Simulation summary

GGA-PBE gives cubic CrW$_3$ (space group #225) a bulk elastic modulus of 288 GPa.
GGA-PBE predicts that cubic Si$_4$Sn$_3$Ge (space group #215) has a bulk elastic modulus of 59 GPa.
PET-OMat-S (machine-learned potential) predicts that orthorhombic In$_5$GaAl$_2$P$_6$Sb$_2$ (space group #42) has a bulk elastic modulus of 58 GPa.
GGA-PBEsol predicts that orthorhombic PdNi$_3$ (space group #47) has a bulk elastic modulus of 217 GPa.
PET-OMat-S (machine-learned potential) gives monoclinic Pd$_2$GeSi (space group #6) a bulk elastic modulus of 133 GPa.
PET-OMat-S (machine-learned potential) predicts that MgZn4S5 (space group R3m) has a bulk elastic modulus of 66 GPa.
DFT-LDA predicts that ZrPI (space group P3m1) has a bulk elastic modulus of 34 GPa.
GGA-PBE predicts that Zr2As3P (space group Pm) has a bulk elastic modulus of 114 GPa.
SevenNet-0 (machine-learned potential) gives YFeNi2Pt2 (space group Amm2) a bulk elastic modulus of 158 GPa.
MACE-MPA-0 (machine-learned potential) predicts that orthorhombic Ti$_2$PdAu (space group #25) has a bulk elastic modulus of 151 GPa.
r²SCAN gives InGaAl2As2Sb2 (space group Pm, No. 6) a bulk elastic modulus of 57 GPa.
GGA-PBEsol gives monoclinic Ga$_2$Al$_3$InP$_4$As$_2$ (space group #8) a bulk elastic modulus of 77 GPa.
PET-OMAD-S (machine-learned potential) gives monoclinic In$_2$GaAlAsP$_3$ (space group #8) a bulk elastic modulus of 69 GPa.
rigid-ion Morse (force field) predicts that cubic calcium titanate has a bulk elastic modulus of 178 GPa. Measurements on CaTiO3 (Pnma) find a bulk modulus of 179 GPa.
GGA-PBE predicts that NbNiSi (space group P42/mmc) has a bulk elastic modulus of 159 GPa.
PET-OMAD-S (machine-learned potential) predicts that monoclinic In$_3$Al$_2$GaP$_3$As$_3$ (space group #8) has a bulk elastic modulus of 65 GPa.
MACE-MPA-0 (machine-learned potential) predicts that cubic BaFeO$_3$ (space group #221) has a bulk elastic modulus of 132 GPa. Experimentally, it has a bulk modulus of 120 GPa (powder X-ray diffraction in a diamond-anvil cell to 50 GPa).
Stillinger-Weber (force field) gives monoclinic Zn$_4$CdS$_4$Se (space group #8) a bulk elastic modulus of 75 GPa.
EAM (force field) predicts that monoclinic FeCo$_2$Pt (space group #12) has a bulk elastic modulus of 184 GPa.
GGA-PBEsol gives monoclinic CdHgZn$_2$Se$_3$S (space group #6) a bulk elastic modulus of 58 GPa.
GGA-PBE predicts that Au3NbSe3S (space group R3m) has a bulk elastic modulus of 32 GPa.
Stillinger-Weber (force field) gives trigonal Hg$_3$Zn$_3$TeSe$_5$ (space group #157) a bulk elastic modulus of 59 GPa.
EAM (force field) gives Ni2Cu5 (space group C2/m) a bulk elastic modulus of 151 GPa.
SevenNet-l3i5 (machine-learned potential) gives TaNbMoCo9 (space group R3m) a bulk elastic modulus of 229 GPa.
GGA-PBE gives monoclinic Ga$_2$Te$_2$S (space group #9) a bulk elastic modulus of 25 GPa.
GGA-PBEsol predicts that trigonal Ga$_6$PAs$_5$ (space group #156) has a bulk elastic modulus of 72 GPa.
PET-OMat-S+D3(BJ) (machine-learned potential) gives Ga2TeSe (space group P-6m2) a bulk elastic modulus of 29 GPa.
EAM (force field) gives tetragonal Fe$_2$PtNi (space group #123) a bulk elastic modulus of 173 GPa.
GGA-PBE predicts that ScAlN2 (space group Pmn21) has a bulk elastic modulus of 127 GPa.
PET-MAD-S 1.6+D3(BJ) (machine-learned potential) gives monoclinic YGaInN$_3$ (space group #9) a bulk elastic modulus of 144 GPa.
PET-OMat-S (machine-learned potential) gives trigonal FeCoNi (space group #156) a bulk elastic modulus of 168 GPa. In the lab, FeCoNi (alloy, Fm-3m) shows a bulk modulus of 177 GPa (from single-crystal sound velocities).
DFT-LDA gives cubic CsRbNaScF$_6$ (space group #216) a bulk elastic modulus of 53 GPa.